cubic TiS2 (Fd-3m, cubic); PBE0 (remark: doubtful); computed largest Eg near the Fermi energy: 0.703 eV; vs measured: TiS2 (P-3m1): band gap 0.3 eV (give or take 0.1, an indirect gap, at an unstated temperature, by angle-resolved photoemission, on a nearly stoichiometric sample)
Ti3Ge2(100) surface (P4/mbm, tetragonal), 10.1-Å-thick slab; r²SCAN; work function: 3.89 eV
andalusite (Al2SiO5), Fe-on-Al substitution (Fe_Al) (5-fold site), substitution level 1/16; HSE; computed largest Eg near the Fermi energy: 4.165 eV; computed energy gap between occupied and unoccupied states: 4.165 eV; total spin moment ms of the cell: 5 μB; largest on-site spin moment: 4.078 μB; vs measured: undoped Al2SiO5 (andalusite, Pnnm): band gap 9.2 eV (300 K, normal-incidence specular reflectance)
Cs2HgSnTe4 (I-42m), (100) surface, 9.0 Å film; HISS (remark: doubtful: it includes the strain energy of another functional's geometry); γ_surf: 0.15 J/m²